First-principles data

Crystal	Symmetry	Case	Theory	Remark	Result	experiment
trigonal U2PN2	P-3m1	-	PBEsol+SOC	-	density of states N(E) averaged over approximately EF ± 0.2 eV 1.940 states/eV per atom; largest single-site spin moment (m_max) 0.597 μB; maximum absolute local orbital moment 0.999 μB	ordered moment 1.7 μB (for U, 4 K, neutron diffraction)
Ga4As3Sb	P-4m2	-	PET-OMAD-S (machine-learned potential)	-	atomic volume 24.1 A^3/atom	-
tetragonal AgCu2I4	P-42m	-	r2SCAN	-	formation energy -0.38 eV/atom	-
hexagonal CaAuBi	P6_3/mmc	at 4 GPa	r2SCAN+D3(BJ)-ATM	-	theoretical band-gap energy 0.00 eV	-
BaZrPd2Sb2	P-3m1	+1.5% biaxial strain in the (0001) plane	MACE-MPA-0 (machine-learned potential)	-	E_strained − E_unstrained 4.734 meV atom⁻¹; mean in-plane stress σ∥ (positive = tensile) 1.962 GPa	-
W2Ru4IrPt	C2	C2 order	r2SCAN	-	formation energy -0.25 eV/atom	-
tetragonal Pt7Ni	I4/mmm	-	r2SCAN	not the ground state	compression modulus 262 GPa	-
trigonal Nb3S5Se	P3m1	in the Re3S5Se lattice	LDA	-	theoretical band-gap energy 0.00 eV	-
tetragonal SrLaAlO4 (strontium lanthanum aluminate)	I4mm	-	TPSS	-	formation energy -3.26 eV/atom	-
Fe2Pd2Ni5	C2/m	+3% biaxial strain in the (010) plane	PBEsol+DMFT	-	maximum dynamically screened moment of a d shell in the paramagnetic state 2.661 μB; largest instantaneous d-electron local moment 2.845 μB	-
tetragonal ordered CdGe0.5Si0.5N2	I-42m	biaxial ε∥ = +1.5%, (001) plane	PBEsol	-	directionally averaged hole effective mass (harmonic mean) 1.466 m_e; E_strained − E_unstrained 3.912 meV atom⁻¹; mean in-plane stress σ∥ (positive = tensile) 3.623 GPa	-
triclinic C30H32N2O2	P-1	at 2 GPa	r2SCAN+D3(BJ)	-	minimum optical phonon frequency ω_min at the Γ point (imaginary modes negative) 54.01 cm-1	-
tetragonal Ru3Ni2Cu	P4mm	biaxial ε∥ = -2.25%, (001) plane	PET-OMAD-S (machine-learned potential)	-	E_strained − E_unstrained 12.23 meV atom⁻¹; mean in-plane stress σ∥ (positive = tensile) -7.563 GPa	-
hexagonal Pt2PbGe2	P6_3/mmc	-	PET-MAD-S 1.6 (machine-learned potential)	-	single-crystal elastic constant C44 34.85 GPa; Hill-averaged Poisson ratio 0.354; polycrystalline P-wave velocity 3.471 km/s; shear sound speed (polycrystalline) 1.651 km/s; ΘD (elastic) 204.5 K	-
rhombohedral PbSc2ZrO6	R32	-	GW (G0W0 from PBE)	-	theoretical band-gap energy 3.37 eV	-
Ta2Ir5Co	Amm2	+1% biaxial strain in the (001) plane, other dimensions held	r2SCAN-L	-	density of states N(E) averaged over approximately EF ± 0.2 eV 0.493 states/eV per atom	-